Calculated properties

HSE06 hybrid DFT run on Cd2SeTe in P3m1, +1.5% biaxial strain in the (0001) plane finished: computed direct gap Eg,dir = 0.877 eV
PET-OMat-S (machine-learned potential) run on Li₂Eu in Fd-3m finished: bulk modulus B = 16 GPa
DFT (PBEsol) run on TlGaTi₂S₆ in Pmm2, -1.5% uniaxial deformation along [100] finished: strain energy Es = 0.809 meV atom⁻¹, tension-positive uniaxial stress = -1.065 GPa
HSE06@PBE run on cubic HfO₂, external pressure of 6 GPa finished: computed bandgap energy = 5.56 eV; vs lab value: HfO2 (monoclinic, P21/c) at ambient pressure: band gap = 5.31 eV (powder, 300 K, diffuse reflectance)
DFT (PBEsol) run on ordered NiGe₀.₂₅Si₀.₇₅ in Pm (remark: doubtful: it includes the strain energy of another functional's geometry) finished: enthalpy of formation = -0.52 eV atom⁻¹
r²SCAN+D3(BJ) run on α-SnO in P4/nmm, +2.4% biaxial strain in the (001) plane (remark: without LO-TO splitting) finished: highest optical phonon frequency at Γ = 435 cm^-1
DFT (PBE) run on ordered Hg₀.₅Zn₀.₅S₀.₈₇₅Se₀.₁₂₅ in P3m1 finished: enthalpy of formation = -0.44 eV atom⁻¹
LDA (VWN) run on ordered Mg₀.₅Zn₀.₅O in P4/mmm, -1% uniaxial deformation along [100] finished: me* = 0.26 m₀
DFT-LDA run on B3 ZnO, -4.5% (110) biaxial strain (remark: without LO-TO splitting) finished: highest optical phonon frequency at Γ = 484 cm^-1; vs lab value: unstrained ZnO (P63mc): highest zone-centre phonon = 551.7 cm⁻¹ (single crystal, 10 K, inelastic neutron scattering)
r2SCAN meta-GGA run on ordered Sc₀.₅In₀.₅N in C2/m, +1.5% (001) biaxial strain (remark: doubtful) finished: direction-averaged hole mass mh (harmonic mean) = 0.706 m₀
DFT (PBE) run on Pb2TeS in R-3m finished: enthalpy of formation = -0.46 eV atom⁻¹
DFT (PBE) run on Li₂TaAsO₆ in R-3 finished: me* = 0.66 m₀
GFN1-xTB (tight binding) run on Bi₅PSe₃Te₃ in P3m1 finished: bulk modulus B = 71 GPa
rev-vdW-DF2 run on Pb2BiTaO6 in Pmm2 (remark: doubtful) finished: direction-averaged hole mass mh (harmonic mean) = 1.391 m₀
LAK run on ordered Ca₀.₅Sr₀.₅RuO₃ in Fm-3m finished: density of states N(E) averaged over approximately EF ± 0.2 eV = 0.258 states/eV per atom, spin polarization ratio near the Fermi energy = -69.18 %, maximum spin magnetic moment on a single atom = 1.431 Bohr magnetons
PET-MAD-S 1.6 (machine-learned potential) run on rhombohedral Bi in R-3m, +0.75% biaxial strain in the (0001) plane finished: cell volume per atom = 36.9 Å3/atom; vs lab value: unstrained Bi (R-3m): volume = 35.38 Å³/atom (diffraction)